{"formula": "sodium copper telluride NaCuTe", "sg": "F-43m", "xc": "r2SCAN+rVV10", "cell volume per atom [Å³/atom]": 21.3, "experiment": "NaCuTe (P4/nmm): volume = 22.73 Å³/atom (diffraction)"}
{"formula": "disilyl telluride (Si2H6Te)", "sg": "Pnn2", "xc": "r2SCAN+D4", "cell volume per atom [Å³/atom]": 17.0}
{"formula": "Ca3Si8P8Cl6", "sg": "P312", "xc": "r2SCAN+rVV10", "cell volume per atom [Å³/atom]": 24.3}
{"formula": "manganese ruthenium bromide Mn2RuBr7", "sg": "P2/c", "xc": "r2SCAN+U+rVV10", "cell volume per atom [Å³/atom]": 26.8}
{"formula": "potassium silver telluride K3AgTe5", "sg": "Amm2", "xc": "r2SCAN+rVV10", "cell volume per atom [Å³/atom]": 36.2}
{"formula": "Na5TlGa4 intermetallic", "sg": "I4_1/a", "xc": "r2SCAN", "cell volume per atom [Å³/atom]": 21.0}
{"formula": "braggite Pt3PdS4", "xc": "r2SCAN+rVV10", "cell volume per atom [Å³/atom]": 17.1}
{"formula": "thallium barium chromium oxide Tl2BaCr2O8", "sg": "R-3m", "xc": "r2SCAN+rVV10", "cell volume per atom [Å³/atom]": 15.9}
{"formula": "CoSbSe", "sg": "P2/m", "xc": "r2SCAN", "cell volume per atom [Å³/atom]": 18.9}
{"formula": "zirconium arsenide Zr2As", "sg": "I4/mmm", "xc": "r2SCAN", "cell volume per atom [Å³/atom]": 19.7}
{"formula": "YIrTe", "sg": "F-43m", "xc": "r2SCAN", "cell volume per atom [Å³/atom]": 23.2}
{"formula": "calcium aluminum nitride Ca3AlN3", "sg": "C2/m", "xc": "PBE", "cell volume per atom [Å³/atom]": 14.8}
{"formula": "lithium copper oxide LiCu2O2", "sg": "Pnma", "xc": "r2SCAN", "cell volume per atom [Å³/atom]": 10.0}
{"formula": "cesium copper fluoride CsCu2F7", "sg": "Pmma", "xc": "r2SCAN", "cell volume per atom [Å³/atom]": 14.3}
{"formula": "caesium chlorochromate (CsCrO3Cl)", "sg": "R3m", "case": "nonmagnetic calculation", "xc": "r2SCAN+U", "cell volume per atom [Å³/atom]": 27.5}
{"formula": "barium titanium trisulfide (BaTiS3)", "sg": "Cm", "xc": "r2SCAN", "cell volume per atom [Å³/atom]": 23.2, "experiment": "BaTiS3 (P63/mmc): volume = 22.92 Å³/atom (diffraction)"}
{"formula": "ruthenium monohydride (RuH)", "sg": "Fm-3m", "xc": "PBE", "cell volume per atom [Å³/atom]": 8.0}
{"formula": "hexagonal Laves phase Co3Mn2Ge", "xc": "r2SCAN", "cell volume per atom [Å³/atom]": 12.8}
{"formula": "CoRhPt2Sn4 intermetallic", "sg": "P2/m", "xc": "r2SCAN", "cell volume per atom [Å³/atom]": 19.1}
{"formula": "cesium gold chloride CsAuCl2", "sg": "Cccm", "xc": "r2SCAN+rVV10", "cell volume per atom [Å³/atom]": 32.2}
{"formula": "Ti2BaAs2O", "sg": "P4/mmm", "xc": "r2SCAN", "cell volume per atom [Å³/atom]": 20.2}
{"formula": "rubidium gold oxide RbAuO3", "sg": "Pm-3m", "case": "nonmagnetic calculation", "xc": "r2SCAN", "cell volume per atom [Å³/atom]": 13.8}
{"formula": "tin molybdenum oxide Sn2Mo3O8", "sg": "Cm", "xc": "r2SCAN+rVV10", "cell volume per atom [Å³/atom]": 14.6}
{"formula": "potassium yttrium copper sulfide KY2CuS4", "sg": "Cmcm", "xc": "PBE", "cell volume per atom [Å³/atom]": 23.0, "experiment": "volume = 22.50 Å³/atom (diffraction)"}